First-principles data

orthorhombic silver chromate; B3LYP; computed E_gap: 3.26 eV [measured: band gap = 1.75 eV (powder)]
cubic perovskite CsCaCl3 in Pm-3m; PBE+D3; average volume per atom: 31.4 Å³/atom
Ni3(BO3)2 in Pnnm; HSE06+D3 (remark: D3 may have made this false); computed minimum direct band gap: 5.03 eV
η-AuSn4 in Ccce; r2SCAN+rVV10; energy required to separate the solid into free neutral atoms: 3.55 eV atom⁻¹
ferrite (iron); revPBE+D3; C33: 310 GPa; C44: 125 GPa; C66: 125 GPa [measured: C44 = 116 GPa (α (ferrite), single crystal)]
witherite (barium carbonate) in Pnma; BEEF-vdW; lattice constant a: 6.636 Å; unit cell dimension b: 5.388 Å; length of lattice vector c: 8.978 Å [measured: a = 6.436, b = 5.31, c = 8.912 Å (298 K, diffraction, on the paper's own axes)]
Na3AlF6 in P21/c; DFT-PBE; ΔHf: -3.12 eV atom⁻¹ [measured: formation enthalpy = -3305.4 kJ/mol (298 K)]
PbTaSe2 in P-6m2; PBE+D3; ΔHf: -0.67 eV atom⁻¹
L10 NbIr; DFT (LDA); lattice constant a: 2.824 Å; length of lattice vector c: 3.836 Å [measured: a = 2.85, c = 3.861 Å (diffraction)]
CsLu7Se11 in Cmce; revPBE; ΔHf: -1.75 eV atom⁻¹
TmAu2 in I4/mmm; DFT-PBE; length of lattice vector c: 8.988 Å [measured: a = 3.644, c = 8.896 Å (diffraction)]
TiMn2 Laves phase; BEEF-vdW; ΔHf: -0.25 eV atom⁻¹ [measured: formation enthalpy = -86.75 kJ/mol (298 K, drop calorimetry)]